GaFe3O6 (R3) by PET-OMat-S (machine-learned potential) => average volume per atom 10 Å3/atom
In2GaN3 (Imm2, #44) by PBEsol => average volume per atom 14 Å3/atom
IrCoNi2Si4 (Pm, #6), (001)-plane biaxial strain: -3% by PBE => average volume per atom 12 Å3/atom
antifluorite Mg2Sn (Fm-3m, #225), under 8 GPa pressure by SevenNet-l3i5 (machine-learned potential) => average volume per atom 23 Å3/atom [measured: Mg2Sn (Fm-3m) at ambient pressure: volume 25.73 Å³/atom (diffraction)]
ordered Cd0.5Zn0.5O (P3m1, #156), (0001)-plane biaxial strain: +1.2% by PET-OMAD-S (machine-learned potential) => average volume per atom 14 Å3/atom
EuCo9Au4 (I4/mcm, #140) by PBE+U => average volume per atom 15 Å3/atom
NbSn3S6Se2 (Cm, #8) by MACE-MPA-0 (machine-learned potential) => average volume per atom 25 Å3/atom
WZrS3Te (P-6m2, #187) by PBE+D3(BJ) => average volume per atom 20 Å3/atom
trigonal Te by PBEsol => average volume per atom 32 Å3/atom [measured: volume 33.77 Å³/atom (diffraction)]
CsCl-type MgPd (Pm-3m) by CHGNet 0.3.0 (machine-learned potential) => average volume per atom 16 Å3/atom [measured: volume 15.78 Å³/atom (diffraction)]
TiMo (Cmmm, #65) by LDA => average volume per atom 15 Å3/atom
Sr2TiIrS6 (I4/m, #87), under 6 GPa pressure by PET-OMat-S (machine-learned potential) => average volume per atom 20 Å3/atom